Al6As5P [C2], (100) surface plane, 6.0 Å thick layer by PBEsol → calculated band gap 0.31 eV
Fe8Pt [I4/mmm], (100) surface plane, 8.6 Å thick layer by PBEsol → calculated band gap 0.00 eV
AuIn3Ti4 [P4/mmm] by HSE06 → calculated band gap 0.00 eV
IO3Rb [Pmn2_1], (110) surface plane, 10.9 Å thick layer by HSE06 → calculated band gap 4.65 eV [expt.: bulk IO3Rb (R3m): band gap = 4.0 eV (powder)]
Hg2SiTe4 [I-42m], (101) surface plane, 5.6 Å thick layer by HSE06 → calculated band gap 2.23 eV
AsCd2P3Si2 [C2] by LDA → calculated band gap 1.23 eV
Co2NiRb2S4 [Fmmm], (110) surface plane, 7.3 Å thick layer by HSE12s → calculated band gap 1.16 eV
Cd2Ge2Sr [I4/mmm], (100) surface plane, 8.9 Å thick layer by PBEsol → calculated band gap 0.00 eV
Sn5Si3C4Ge4 [Cm] by mBEEF → calculated band gap 0.00 eV
Pb4Se3Te [P21/m], (100) surface, 10.1 Å film by HSE06 (remark: doubtful: the cells may differ in a second way, such as a distortion that only some of them made, so their differences needn't come from the stated change) → calculated band gap 1.59 eV
TaTi8 [I4/mmm], (110) surface plane, 18.4 Å thick layer by vdW-DF-C09 → calculated band gap 0.00 eV
NbPt2 [I4/mmm], (110) surface plane, 9.6 Å thick layer by HSE06 → calculated band gap 0.00 eV
CTe2Y4 [C2/m], (001) surface plane, 21.8 Å thick layer by HSE06 → calculated band gap 0.00 eV
Tl2Se3 [C2/c], (010) surface, 9.4 Å film by WC → calculated band gap 0.52 eV
Ag2AuIn [I-4m2], (100) surface plane, 4.2 Å thick layer by PBEsol → calculated band gap 0.00 eV
AgBaSe3Y [Cmcm] by HSE06 → calculated band gap 2.11 eV
B2 AlNi [Pm-3m] by r2SCAN+rVV10 → calculated band gap 0.00 eV [expt.: band gap = 0 eV (CsCl structure, metallic, no gap)]
PdRb2SSe [Imm2], (100) surface plane, 7.4 Å thick layer by HSE06 → calculated band gap 1.08 eV
Ni2Ti3 [P4/mmm] by r2SCAN → calculated band gap 0.00 eV
RbBi2Br7 [P-1], (010) surface, 9.1 Å film by PBEsol → calculated band gap 2.88 eV
Hf2ZrS4Te2 [C2/m] by HSE12s+SOC → calculated band gap 0.36 eV
Ti3Se2 [I4/mmm] by LDA → calculated band gap 0.00 eV
Co8Ni3 [C2/m] by r2SCAN → calculated band gap 0.00 eV
In4Ni3 [C2/m], (110) surface plane, 11.6 Å thick layer by HSE06 → calculated band gap 0.00 eV